Calculations on PtRe2Se2Te4 (space group P-6m2, #187) with HSE06 hybrid DFT yield a DOS within ~0.2 eV of E_F of 0.335 states/eV per atom, an electron spin polarization in an energy window around E_F of 46.60 % and a largest on-site spin moment of 1.129 μ_B. Calculations on ZrV2Ti3Ge2Si (space group Amm2, #38) with r2SCAN meta-GGA (remark: doubtful: the average over energy may be far from the value at the Fermi level itself, and can even change the other way) yield a DOS within ~0.2 eV of E_F of 0.422 states/eV per atom. Calculations on Sc2Pd3ZnSi4 (space group P-4m2, #115) with DFT (PBEsol) yield an atomic volume of 15.7 Å3/atom. Calculations on silicon carbide (space group P-4m2, #115) with r2SCAN meta-GGA yield a density ρ of 3.154 g cm⁻³, a mean NN distance of 1.798 Å, an a-axis length of 2.916 Å, a c-axis lattice parameter of 9.932 Å and a mean bond length between the C site and its 4 nearest neighbours of 1.780 Å. As measured, SiC (6H, P63mc) has a density of 3210 kg/m³, or 3.21 g/cm³ (300 K). Calculations on L10 NiPt (space group P4/mmm) with HSE06 hybrid DFT yield a DOS within ~0.2 eV of E_F of 0.324 states/eV per atom, an electron spin polarization in an energy window around E_F of -35.18 % and a largest on-site spin moment of 1.219 μ_B. In experiments on Ni0.5Pt0.5 (alloy, Fm-3m), the ordered moment is 0.28 μB (for Ni, magnetic diffuse neutron scattering). Calculations on Ga4AlAs2Sb3 (space group Imm2, #44) with HSE06 hybrid DFT yield a theoretical smallest direct gap of 0.843 eV. Calculations on PWO (space group I41/amd, #141) with vdW-DF2 yield an E_form of -2.27 eV/atom. Experiment gives PbWO4 (tetragonal, I41/a) a formation enthalpy of -1121.3 kJ/mol, or -1.9369 eV/atom (298 K). With GFN1-xTB (tight binding), we obtain for B3 beryllium telluride (+1.6% equibiaxial strain in (111), other strain components zero) a total energy per atom referenced to zero strain of 7.517 meV/atom and an average in-plane stress (σ_xx + σ_yy)/2 (tensile > 0) of 3.401 GPa. With PET-OMat-S (machine-learned potential), we obtain for Ca2LiAuIn4 (space group Amm2) a Voigt–Reuss–Hill shear modulus of 19.37 GPa, an E_Hill of 50.36 GPa, a Poisson's ratio (Hill) of 0.300, a polycrystalline P-wave velocity of 3.288 km/s, a transverse acoustic velocity v_T in polycrystalline form of 1.757 km/s and a θ_D from the mean sound velocity of 200.9 K. With MACE-MPA-0 (machine-learned potential), we obtain for Sr2SnTiO6 (space group P4/mmm, #123) an E_form of -2.81 eV/atom. Calculations on In4BPAs4 (space group Imm2, #44) with DFT (PBEsol) yield an atomic volume of 24.3 Å3/atom. Calculations on arsenic pentachloride (space group P63/mmc, #194) with rev-vdW-DF2 (remark: doubtful) yield a hole effective mass (harmonic mean over directions) of 3.475 m_e. With rMS-RPBEl, we obtain for HfRh2P2 (space group P-3m1, #164) a DOS within ~0.2 eV of E_F of 0.457 states/eV per atom. Calculations on Sc3InO (space group Pm-3m) (+1.5% uniaxial strain along [111]) with DFT (PBEsol) yield a DOS within ~0.2 eV of E_F of 0.645 states/eV per atom, a total energy per atom referenced to zero strain of 1.996 meV/atom and a uniaxial stress (+ tensile, − compressive) of 2.560 GPa. With MACE-MPA-0 (machine-learned potential), we obtain for Mn3Co4 (space group I4/mmm, #139) an atomic volume of 11.8 Å3/atom. With rev-vdW-DF2, we obtain for HfZrV2Se8 (space group P2/m, #10) a DOS within ~0.4 eV of E_F of 0.514 states/eV per atom, an electron spin polarization in an energy window around E_F of 59.25 % and a largest on-site spin moment of 1.230 μ_B. With r2SCAN meta-GGA, we obtain for Ba3W2N6 (space group I4/mmm) an atomic volume of 16.7 Å3/atom. With DFT (PBEsol), we obtain for Hf4BC3 (space group Pm-3m, #221) an atomic volume of 12.5 Å3/atom. Calculations on Ta3TiW2C3 (space group P3m1, #156) with BEEF-vdW yield an E_form of -0.47 eV/atom. With LAK, we obtain for B2 TaRu (external pressure of 4.5 GPa) a DOS within ~0.2 eV of E_F of 1.494 states/eV per atom and a mean Fermi speed of 3.447 10⁵ m/s. Calculations on Mn4Fe2PbGa (space group P-4m2, #115) with r2SCAN meta-GGA (remark: not the ground state) yield a net magnetic moment μ of 2.14 μB/atom. With PET-OMat-S (machine-learned potential), we obtain for LaPdCuGa (space group R3m, #160) a frequency of the lowest Γ-point optical mode (negative values denote imaginary frequencies) of 60.27 1/cm. Calculations on ordered Mg0.25Zn0.75O (space group Pmc21, #26) (strained +1.5% in shear between [010] and [001]) with DFT (PBEsol) yield an electron band mass of 0.21 m_e. Calculations on Lu3CoO (space group R-3c, #167) with DFT (PBEsol) yield an atomic volume of 17.5 Å3/atom. With r2SCAN+D3(BJ), we obtain for C10Br8 (space group P21/c, #14) an electron band mass of 1.66 m_e. With MS1, we obtain for K2Te5 (space group C2/m, #12) an atomic volume of 38.2 Å3/atom. With r2SCAN meta-GGA, we obtain for CaRhSe3 (space group Cmcm, #63) (+1% (001) biaxial strain) an a-axis length of 3.814 Å, a unit-cell edge length b of 11.78 Å, a c-axis lattice parameter of 9.454 Å, a density ρ of 5.939 g cm⁻³, a mean NN distance of 2.608 Å and a smallest first-neighbour distance of rhodium of 2.491 Å. Calculations on LiSbO3 (space group R-3c) with SevenNet-l3i5 (machine-learned potential) yield a bulk elastic modulus of 147 GPa. With mBJ, we obtain for cubic perovskite AgNiF3 (space group Pm-3m) an electron band mass of 0.60 m_e. Calculations on TiAuF6 (space group Fm-3m, #225) with SOGGA yield an E_form of -2.28 eV/atom. With HSE06 hybrid DFT, we obtain for Sr3TiPbO7 (space group I4mm, #107) an E_form of -2.48 eV/atom. Calculations on ordered CdS0.5Se0.5 (space group Pmmn, #59) with r2SCAN meta-GGA yield an atomic volume of 21.7 Å3/atom.